First-principles data

Q: What does rSCAN give for Tl$_2$HgSnS$_4$ in C2 (at the lattice parameters of Cs$_2$HgSnS$_4$)?
A: The computed band gap is 1.96 eV.

Q: What does LDA give for Sn$_5$SSe$_3$Te in I4mm (remark: doubtful: the gap is so narrow that the bands may be crossed or inverted)?
A: The computed band gap is 0.14 eV.

Task: estimate the OFR2 result for CrTi2HfN4 in R3m (at 8 GPa).
Answer: computed band gap 0.00 eV

Q: What does HSE06 give for ScCoBC in Pm (Pm site ordering, fraction of unlike pairs = 100%)?
A: The computed band gap is 0.00 eV.

Task: estimate the HSE06 result for AlB4NP4 in R3m (at 10 GPa).
Answer: computed band gap 0.00 eV

Q: What does LDA give for C$_{14}$H$_4$S$_{12}$ in P$\bar{1}$ (+2.4% biaxial strain in (010), no Poisson relaxation)?
A: The computed band gap is 1.03 eV.

Q: What does GLLB-SC give for MgGaSiN$_3$ in Cc ((001) biaxial strain, ε = +1%)?
A: The computed band gap is 5.53 eV.

Task: estimate the PBEsol result for V$_2$RhNi in P4/mmm.
Answer: computed band gap 0.00 eV

Q: What does B3LYP give for PbV2O6 in P-31m?
A: The computed band gap is 1.61 eV.
In the lab, PbV2O6 (Pnma) shows a band gap of 2.6 eV.

Task: estimate the PBEsol result for SrB$_2$PbO$_6$ in R$\bar{3}$ ((0001) biaxial strain, ε = +3%).
Answer: computed band gap 1.98 eV

Task: estimate the PBE0 result for BaAgBi in P63/mmc (+1.5% biaxial strain in the (11-20) plane) (remark: doubtful: the k-points may have missed a band edge, or a crossing of bands).
Answer: computed band gap 0.63 eV

Q: What does GW (G0W0@r2SCAN) give for Pb$_2$HfSnO$_6$ in P4/mmm?
A: The computed band gap is 3.06 eV.